crystal & symmetry & case & functional & remark & result & expt. \\
\hline
Hf2TiC3 & P-3m1 & - & r2SCAN & - & E_form -1.1 eV per atom & - \\
ordered Sr0.5Ca0.5Mg2Sb2 & C2/m & - & AM05 & - & m_h* (harmonic average over directions) 0.206 mₑ; ω_max(Γ) of the simulation cell 286.3 1/cm; ΔH_mix relative to CaMg2Sb2 (P-3m1) and SrMg2Sb2 (P-3m1) 3.823 meV per atom & - \\
Ga2AlPAs2 & I-4m2 & - & rSCAN & doubtful & electron band mass 0.34 mₑ & - \\
AlB2-type YB2 & P6/mmm & -1% uniaxial strain along [11-20] & PBEsol & without LO-TO splitting & ω_max(Γ) 654 1/cm & - \\
HfTi2C3 & P-3m1 & - & PBEsol & - & density of states within about 0.2 eV of the Fermi energy 0.148 states/eV per atom; Voigt–Reuss–Hill shear modulus 184.2 GPa; Young's modulus E in the Hill approximation 446.2 GPa; elastic modulus C11 498.4 GPa; elastic modulus C12 131.1 GPa; elastic modulus C13 144.3 GPa & - \\
2H-LiNbS2 & - & uniaxially strained by -1.5% along [0001] & GW (G0W0@PBE) & - & computed lowest direct bandgap 1.982 eV & - \\
TaV2CN2 & P3m1 & - & PET-MAD-S 1.6 (machine-learned potential) & - & V/N 10 Å^3/atom & - \\
GaAlPSb & Pmm2 & - & PET-OMat-S (machine-learned potential) & - & K_0 59 GPa & - \\
NaCl & - & - & SCAN & - & computed bandgap energy 6.1 eV & band gap 8.5 eV (rock-salt, approximate) \\
InAl2AsSb2 & I-4m2 & at the lattice parameters of GaAl2AsSb2 & PBEsol & - & mean nearest-neighbour (NN) spacing 2.557 Å; avg. NN distance at the In site (4 neighbors) 2.719 Å & - \\
ordered Mg0.25Cd0.75Te & P-43m & - & PET-OMAD-S (machine-learned potential) & - & polycrystalline transverse sound velocity 1.508 km s⁻¹; elastic Debye temperature θ_D 155.9 K & - \\
AuCu3-type LaPd3 & - & - & SevenNet-0 (machine-learned potential) & - & V/N 19 Å^3/atom & volume 18.98 Å³/atom (diffraction) \\